First-principles data

B2 IrAl (Pm-3m) by DFT-r2SCAN -> mean Fermi velocity 5.046 10⁵ m/s, Drude plasma energy (mean over directions) 4.329 eV, resistivity times mean free path, ρλ (mean over directions) 24.37 10⁻¹⁶ Ω m²
K3Mo2O7I (P63/mmc), on the lattice of K3Mo2O7Br by DFT-PBEsol -> mean distance to the nearest neighbour 2.122 Å, mean distance from the I site to its 26 nearest neighbours 3.753 Å
Mo (Im-3m) by rSCAN -> volume 15.6 Å³ per atom; vs expt.: volume = 15.57 Å³/atom (diffraction)
WMoO$_6$ (No. 139), +1.5% biaxial strain in the (100) plane, other dimensions held by DFT-PBEsol -> mean distance to the nearest neighbour 1.881 Å, shortest distance from W to its first shell of neighbours 1.846 Å, longest distance from W to its first shell of neighbours 1.959 Å
Co5Ni (P2/m) by CHGNet 0.3.0 (machine-learned potential) -> volume 10.8 Å³ per atom
InGa$_5$Te$_6$ (No. 8) by PBE+D3(BJ) -> formation energy -0.29 eV per atom
InGaNSb (No. 156) by DFT-PBEsol -> density 6.652 g/cm³, mean distance to the nearest neighbour 2.337 Å, lattice constant a 3.369 Å, lattice constant c 16.26 Å, mean distance from the N site to its 4 nearest neighbours 2.073 Å
ScPb$_2$BiO$_6$ (No. 123) by DFT-PBEsol -> volume 14.1 Å³ per atom
Ni (Fm-3m) by DFT-PBEsol (remark: doubtful) -> bulk modulus 225 GPa; vs expt.: bulk modulus = 177.3 GPa (293 K, unmagnetised, soft)
CaReH9 (P63/mmc) by DFT-PBE -> electron effective mass 1.58 electron masses
WMoS2Se2 (P3m1), +0.5% biaxial strain in the (0001) plane by GLLB-SC -> hole mass (harmonic mean over directions) 0.751 m_e
PbSi$_2$C$_3$ (No. 186), +3% biaxial strain in the (11-20) plane by DFT-PBEsol -> volume 13.3 Å³ per atom